Computed values

r2SCAN+D4 run on AuSbPBr (space group No. 156), at 2 GPa finished: average DOS within approximately ±0.2 eV of the Fermi level = 0.340 states/eV per atom
DFT (PBEsol) run on MgZnSn4O10 (space group Amm2), +2% biaxial strain in the (001) plane, other dimensions held (remark: doubtful) finished: orientationally averaged effective hole mass (harmonic average) = 1.657 m_e
PET-OMat-S (machine-learned potential) run on ordered Mg0.75Zn0.25O (space group No. 221), +1% uniaxial strain along [110], other dimensions held finished: ΔE vs. the undeformed cell = 0.880 meV per atom, applied uniaxial stress (σ > 0 for tension) = 2.877 GPa
DFT (PBEsol) run on ordered Ba0.5Sr0.5ZrO3 (space group No. 123) finished: bulk modulus K = 164 GPa
PET-MAD-S 1.6 (machine-learned potential) run on Sc2AgSnN4 (space group P-6m2) finished: wavenumber of the lowest-lying optical phonon at the Brillouin zone centre (negative if imaginary) = 89.32 cm^-1
PET-OMat-S (machine-learned potential) run on α-SrSi2 finished: volume per atom = 23.5 Å³ per atom; vs experiment: volume = 23.26 Å³/atom (diffraction)
LDA (VWN) run on ordered ZnSe0.5Te0.5 (space group No. 187), on the lattice of Mn2SeTe finished: average DOS within approximately ±0.2 eV of the Fermi level = 0.229 states/eV per atom, Fermi velocity averaged over the Fermi surface = 4.822 10⁵ m/s
PET-MAD-S 1.6 (machine-learned potential) run on ordered Sn0.25Ge0.5Si0.25O2 (space group No. 35) finished: wavenumber of the lowest-lying optical phonon at the Brillouin zone centre (negative if imaginary) = 162.5 cm^-1
DFT-LDA run on ordered Sc0.8Ga0.2N (space group No. 12) (remark: doubtful: the gap is so narrow that the bands may be inverted) finished: orientationally averaged effective hole mass (harmonic average) = 0.432 m_e
r2SCAN meta-GGA run on NiPtGeSi (space group No. 31) finished: average DOS within approximately ±0.2 eV of the Fermi level = 0.262 states/eV per atom
DFT (PBEsol) run on VHfCSi (space group No. 160) finished: E_form = -0.56 eV atom⁻¹
r2SCAN meta-GGA run on ThTe2 (space group Pnma) finished: mass density = 8.421 g/cc, average distance from each atom to its closest neighbor = 3.214 Å, lattice parameter a = 8.270 Å, unit-cell parameter b = 4.685 Å, c = 9.919 Å, average Te-site bond length (first coordination sphere) = 3.661 Å